DFT results

Formula  Symmetry  System  Method  Remark  Result  observed
TiN  -  on the lattice of ZrN  DFT (PBEsol)  -  bulk modulus 88 GPa  unstrained TiN (cubic, Fm-3m): bulk modulus 325 GPa
ZnSnO2  P4mm  -  DFT-LDA  -  mean electron mass 0.47 electron masses  -
NaLiTaNbSe6  R3, No. 146  -  MACE-MPA-0+D3(BJ) (machine-learned potential)  -  volume 23 Å³ per atom  -
Mo9PtNiCu  P4mm, No. 99  -  DFT (r2SCAN)  -  density of states within about 0.4 eV of the Fermi level 0.725 states/eV per atom  -
Ti2TaMo3  Cmmm, No. 65  -1% biaxial strain in the (001) plane  DFT (PBEsol)  -  lattice constant a 3.144 Å; lattice constant b 4.546 Å; lattice constant c 13.10 Å; density 10.01 g/cm³; mean distance to the nearest neighbour 2.676 Å; shortest distance from Mo to its first shell of neighbours 2.652 Å  -
SrNiSi2O6  C2/c, No. 15  -  DFT (PBE)  -  energy of formation -2.5 eV per atom  -
Cd4S2TeSe  P1, No. 1  -  SevenNet-0 (machine-learned potential)  -  bulk modulus 42 GPa  -
ordered Ga0.75In0.25Sb  P3m1, No. 156  -  PET-MAD-S 1.6 (machine-learned potential)  -  energy of formation -0.2 eV per atom  -
Fe2IrPd  P4/mmm, No. 123  -  MACE-MPA-0 (machine-learned potential)  not the ground state; without LO-TO splitting  top optical phonon 231 cm⁻¹  -
Hf2TiVN4  P4mm, No. 99  -2.4% uniaxial strain along [100]  DFT (r2SCAN)  -  density of states within about 0.2 eV of the Fermi level 0.485 states/eV per atom; energy relative to the unstrained cell 8.969 meV/atom; uniaxial stress, positive in tension -10.98 GPa  -
KBe2BO3F2  R32, No. 155  -  r2SCAN+D3(BJ)  -  mean electron mass 0.58 electron masses  -
Sn3SiO8  R-3  +2.4% biaxial strain in the (0001) plane  DFT (PBEsol)  doubtful  static permittivity 27  -
Ge2PtS3Se3  -  isolated sheet, +2% biaxial strain in its plane  DFT (PBE)  -  calculated smallest direct gap 0.727 eV  -
SnSSe  -  isolated sheet, on the lattice of WSSe  MACE-MPA-0 (machine-learned potential)  without LO-TO splitting  top optical phonon 247 cm⁻¹  -
ordered CdS0.5Te0.5  P3m1, No. 156  +1.5% biaxial strain in the (0001) plane  MACE-MPA-0 (machine-learned potential)  -  volume 32 Å³ per atom  -
K2ZrO3  Pnma, No. 62  +2.25% shear strain between [001] and [010]  PET-OMAD-S (machine-learned potential)  -  energy relative to the unstrained cell 0.555 meV/atom; shear stress 0.446 GPa  -
Al4AsP3  P-43m  -  DFT (r2SCAN)  -  volume 21 Å³ per atom  -
InGaTe2  I222  -1.5% biaxial strain in the (001) plane  vdW-DF-C09  -  energy relative to the unstrained cell 2.548 meV/atom; mean in-plane stress, positive in tension -0.917 GPa  -
IrCu2Al  R3m, No. 160  -  DFT-LDA  -  density of states within about 0.2 eV of the Fermi level 0.449 states/eV per atom  -
B2 NiMn  Pm-3m  +2% biaxial strain in the (001) plane  DFT (r2SCAN)  without LO-TO splitting  top optical phonon 254 cm⁻¹  -
TaMoN  P4/nmm, No. 129  +1.6% uniaxial strain along [100]  SCAN  -  density of states within about 0.2 eV of the Fermi level 0.264 states/eV per atom  -
La3FeAl2O9  P4/mmm, No. 123  -  DFT (PBE)  doubtful  largest spin moment on one atom 1.946 μB  -
K2OsCl4Br2  Imm2  at 1.5 GPa  DFT (PBEsol)  -  calculated band gap 0.0 eV  -
Lu2Ni3Si5  Ibam  +1% uniaxial strain along [010]  DFT (PBE)  -  lattice constant a 9.522 Å; lattice constant b 11.06 Å; lattice constant c 5.599 Å; density 7.506 g/cm³; mean distance to the nearest neighbour 2.388 Å; shortest distance from Si to its first shell of neighbours 2.239 Å  Lu2Ni3Si5 (Ibam): a = 9.604, b = 11.014, c = 5.512 Å (powder, X-ray diffraction, on the paper's own axes)
ordered Hf0.5Zr0.5O2  Pc, No. 7  -1% biaxial strain in the (001) plane  PET-OMAD-S+D3(BJ) (machine-learned potential)  -  energy relative to the unstrained cell 3.287 meV/atom; mean in-plane stress, positive in tension -4.893 GPa  -
olivine LiMnPO4  -  +1.2% biaxial strain in the (001) plane  DFT (PBE)  -  hole mass (harmonic mean over directions) 3.051 m_e; largest spin moment on one atom 4.531 μB; energy relative to the unstrained cell 1.446 meV/atom; mean in-plane stress, positive in tension 2.113 GPa  unstrained LiMnPO4 (Pnma): ordered moment 4.29 μB (for Mn)
TiSn2GeO8  P-1, No. 2  -  DFT (PBEsol)  -  volume 11 Å³ per atom  -
InGa3As3Bi  Amm2, No. 38  at 2 GPa  DFT (PBEsol)  -  volume 25 Å³ per atom  -
Pt2NI  P-4m2, No. 115  -  revPBE  -  density of states within about 0.2 eV of the Fermi level 0.472 states/eV per atom; mean Fermi velocity 2.587 10⁵ m/s  -
ordered CdTe0.25S0.75  P-43m, No. 215  -  hybrid DFT (HSE06)  -  calculated band gap 1.4 eV  -
W2GeSiO8  Pmmm, No. 47  +2.25% shear strain between [001] and [100]  DFT (PBE)  -  mean distance to the nearest neighbour 1.893 Å; shortest distance from O to its first shell of neighbours 1.829 Å; longest distance from O to its first shell of neighbours 2.023 Å  -
YIn2N3  C2/c, No. 15  -3% biaxial strain in the (001) plane  DFT (r2SCAN)  doubtful  hole mass (harmonic mean over directions) 0.692 m_e  -